DFT results

r²SCAN+rVV10 predicts that Y2CuP2I [R3m] has a volume of 23.6 Å³ per atom.
DFT (r2SCAN) predicts that LaPt2B [P6222] has a volume of 17.8 Å³ per atom. As measured, it has a volume of 17.38 Å³/atom (diffraction).
DFT (r2SCAN) gives RbPbBiF$_6$ [#107] a volume of 17.7 Å³ per atom.
r²SCAN+rVV10 gives BaLaGa [Pmmn] a volume of 39.5 Å³ per atom.
DFT (r2SCAN) predicts that MgNiSi [Pnma] has a volume of 14.1 Å³ per atom.
DFT (r2SCAN) predicts that KVO$_3$·H$_2$O [#11] has a volume of 12.9 Å³ per atom.
DFT (r2SCAN) predicts that RbNa$_2$BaH$_5$ [#38] has a volume of 18.0 Å³ per atom.
r²SCAN+rVV10 predicts that Li$_2$Nb$_2$Rh$_3$ [#139] has a volume of 14.8 Å³ per atom.
DFT (r2SCAN) predicts that Ni$_2$Th$_3$N$_5$ [#71] has a volume of 13.6 Å³ per atom.
r²SCAN+rVV10 gives NaGaCl$_2$ [#63] a volume of 22.9 Å³ per atom.
DFT (LDA) predicts that Cu$_2$Ta$_3$PS$_4$ [#187] has a volume of 15.4 Å³ per atom.
r²SCAN+rVV10 predicts that Pt$_5$AgP [#123] has a volume of 15.3 Å³ per atom.